First-principles data

W2MoSi6 (C222) / r2SCAN / a: 4.582 Å / lattice constant b: 7.942 Å / length of lattice vector c: 6.600 Å / mass density: 8.742 g/cc / mean NN distance: 2.559 Å / minimum first-shell coordination distance d$_{min}$ of Mo: 2.568 Å
Fe3Co5 (Pmm2) / LDA (remark: doubtful) / magnetization M: 0.80 μB per atom
SnSiO4 (Cmmm), +1% biaxial strain in the (010) plane / PBE / computed min. direct gap: 1.642 eV
Ga$_{5}$As$_{3}$Sb$_{2}$ (R3m, #160) / PBEsol / a: 4.141 Å / length of lattice vector c: 50.55 Å / mass density: 5.421 g/cc / mean NN distance: 2.498 Å / minimum first-shell coordination distance d$_{min}$ of As: 2.442 Å / largest As–ligand distance in the first coordination shell: 2.507 Å
HfSeTe, 2D sheet, under an in-plane biaxial strain of +2% / r2SCAN (remark: doubtful) / E$_{vac}$ − E$_{CBM}$: 4.65 eV
Ge$_{4}$S$_{2}$SeTe (Pm, #6) / rev-vdW-DF2 / average electron effective mass: 0.30 m_e
W$_{2}$Si$_{3}$C$_{5}$ (I$\bar{4}$m2, #119), biaxially strained by -2% in the (001) plane / r2SCAN / a: 3.084 Å / length of lattice vector c: 23.48 Å / mass density: 7.614 g/cc / mean NN distance: 1.911 Å / minimum first-shell coordination distance d$_{min}$ of W: 1.980 Å / largest W–ligand distance in the first coordination shell: 2.067 Å
VMoO$_{5}$ (P4/n, #85) / PBE+U / a: 6.743 Å / length of lattice vector c: 4.613 Å [measured: a = 6.608, c = 4.265 Å (diffraction)]
Cd$_{2}$HgZnTe$_{4}$ (P3m1, #156) / SevenNet-0 (machine-learned potential) / formation energy: -0.40 eV per atom
Cu$_{4}$TiS$_{4}$ (I$\bar{4}$2m, #121), 5 GPa / PBEsol / computed band gap E$_{g}$: 1.40 eV
Lu$_{3}$CuS$_{3}$Te$_{2}$ (P$\bar{6}$2m, #189), biaxially strained by -3% in the (10$\bar{1}$0) plane / PBE / average electron effective mass: 0.53 m_e
Ge$_{7}$Si$_{5}$ (P3m1, #156), biaxially strained by +3% in the (10$\bar{1}$0) plane, cell otherwise fixed / PET-OMAD-S (machine-learned potential) / total energy per atom referenced to zero strain: 20.56 meV atom⁻¹ / mean in-plane stress σ$_{∥}$ (positive = tensile): 4.765 GPa